Task: estimate the HSE06+D3(BJ) result for GeTe in Cmc21 (on the lattice of SiTe).
Answer: lowest zone-centre optic mode frequency (negative when imaginary) 53.48 cm⁻¹

Task: estimate the PBEsol result for CuAg9 in P4/mmm, No. 123.
Answer: ΔE_f 0.02 eV/atom

Q: What does PET-OMat-S (machine-learned potential) give for ZnCaBaSb2 in Cmc2_1, No. 36?
A: The volume is 32.2 Å³/atom.

Task: estimate the HISS result for ZnCaSi in I4_1md, No. 109.
Answer: bulk modulus 60 GPa

Task: estimate the r2SCAN result for AlSc3N4 in R-3m, No. 166.
Answer: length of lattice vector a 3.117 Å, lattice constant c 30.41 Å, theoretical density 4.242 g/cc and average nearest-neighbor distance ⟨d_NN⟩ 2.188 Å

Q: What does r2SCAN-L give for FeSi2 in Fm-3m (-0.5% biaxial strain in the (111) plane)?
A: The volume is 12.8 Å³/atom.
Experimentally, unstrained FeSi2 (P4/mmm) has a volume of 12.47 Å³/atom (diffraction).

Task: estimate the sX-LDA result for GaInBP3 in P6_3mc, No. 186 (biaxial ε_∥ = -2%, (0001) plane).
Answer: computed E_g^dir 0.322 eV

Task: estimate the PBEsol result for CaPN in P21/m.
Answer: ΔE_f -0.96 eV/atom